Simulation summary

MgCdGe2O6 (R3); DFT-PBEsol; effective mass of electrons: 0.23 m_0
GeSiN2 (P3m1); revPBE+D3(BJ) (remark: doubtful: it includes the strain energy of another functional's geometry); E_form: -0.51 eV atom⁻¹
TaPtS₄ (P2/m), 2 GPa; r2SCAN+D3(BJ); volume: 18.9 Å^3/atom
fcc Pd; DFT-PBEsol; cell parameter a: 3.875 Å; density: 12.15 g cm⁻³; average distance from each atom to its closest neighbor: 2.740 Å; minimum distance from Pd to its nearest neighbors: 2.740 Å; largest Pd–ligand distance in the first coordination shell: 2.740 Å [measured: a = 3.891 Å, density = 11.97 g/cm³ (fcc, 293 K)]